Simulation summary

formula, symmetry, functional, calculated energy gap [eV], experiment
CuMg2InSe4, #31, r²SCAN, 1.13, -
Ga2AlN3, #36, G0W0 with spin-orbit coupling, 4.42, "Ga2AlN3 (alloy, P63mc): band gap 4.09 eV (film, photoluminescence peak)"
ordered In0.25Al0.75As, #215, G0W0 with spin-orbit coupling, 2.35, -
LiNi4Si, Cmmm, r²SCAN, 0.00, -